First-principles data

Sr2NiCu [R3m, no. 160] was studied in DFT-HSE06 (remark: doubtful), where its mean Fermi velocity ⟨v_F⟩ equals 4.499 10⁵ m/s. chalcopyrite CdGeP2 [I-42d] was studied in HISS, where its volume equals 22.1 Å3/atom. Experiment gives it a volume of 22.15 Å³/atom (diffraction).